DFT results

| Formula | Space group | Case | Method | Remark | Result | lab value |
|---|---|---|---|---|---|---|
| Ge9Si | I-4m2 | +1.12% shear strain between [001] and [110] | HSE06 | - | calculated band gap 0.9 eV | - |
| MoW2Ge2Si4 | Cm, monoclinic | - | PBEsol | - | volume 14 Å³/atom | - |
| L12 ZrIr3 | Pm-3m | +0.5% biaxial strain in the (001) plane | LDA | - | density of states within about 0.2 eV of the Fermi level 0.725 states/eV per atom; mean Fermi velocity 4.973 10⁵ m/s | - |
| GeZr2O6 | C222, orthorhombic | - | r2SCAN | - | lowest optical phonon at the zone centre (negative if imaginary) -37.74 cm⁻¹ | - |
| ordered Cd0.5Zn0.5Se | P3m1, trigonal | -3% uniaxial strain along [1-100] | PBE+SOC | - | calculated smallest direct gap 0.770 eV | unstrained Cd0.5Zn0.5Se (alloy, F-43m): band gap = 2.1 eV (experimental value quoted from Adachi's 2009 compilation) |
| Fe3Co | Cmmm | +1.6% uniaxial strain along [100], other dimensions held | MEAM (force field) | - | energy relative to the unstrained cell 2.094 meV/atom; uniaxial stress, positive in tension 3.582 GPa | - |
| bcc ruthenium metal | - | - | GFN1-xTB (tight binding) | doubtful: the cell is unstable against strain in DFT | elastic constant C11 -224.9 GPa; elastic constant C12 373.7 GPa; elastic constant C44 9.67 GPa | - |
| SnBi2Te4 | - | sheet | PET-OMat-S (machine-learned potential) | - | energy of formation -0.2 eV/atom | - |
| sanmartinite (zinc tungsten oxide) | - | - | PET-MAD-S 1.6 (machine-learned potential) | - | volume 11 Å³/atom | volume = 11.03 Å³/atom (diffraction) |
| MnZrSr2O6 | P4/mmm, tetragonal | - | PBE | not the ground state | largest spin moment on one atom 2.747 μB | - |
| ZrTeO4 | Cmmm, orthorhombic | - | MACE-MPA-0+D3(BJ) (machine-learned potential) | - | shear modulus (Hill average) 56.78 GPa; Young's modulus (Hill average) 153.5 GPa | - |
| silver(I) nitrate | R3c, rhombohedral | +2% uniaxial strain along [0001], other dimensions held | PBEsol | - | energy relative to the unstrained cell 0.269 meV/atom; uniaxial stress, positive in tension 0.831 GPa | - |
| Nb3AsP2 | Cc, monoclinic | - | PBEsol | - | energy of formation -1.0 eV/atom | - |
| Pb3Ga | Fm-3m, cubic | - | PBE | - | lattice constant a 7.772 Å; density 9.781 g/cm³; mean distance to the nearest neighbour 3.365 Å | - |
| HfSnSSe3 | P3m1 | - | PBE+D3(BJ) | doubtful: the gap is so narrow that the bands may be inverted | mean electron mass 0.37 m_e | - |
| WSeTe | - | sheet, +2.25% uniaxial strain along a shortest lattice vector, other dimensions held | PBEsol | - | mean distance to the nearest neighbour 2.592 Å; height between the outermost atoms 3.461 Å; shortest distance from Se to its first shell of neighbours 2.537 Å; longest distance from Se to its first shell of neighbours 2.551 Å | - |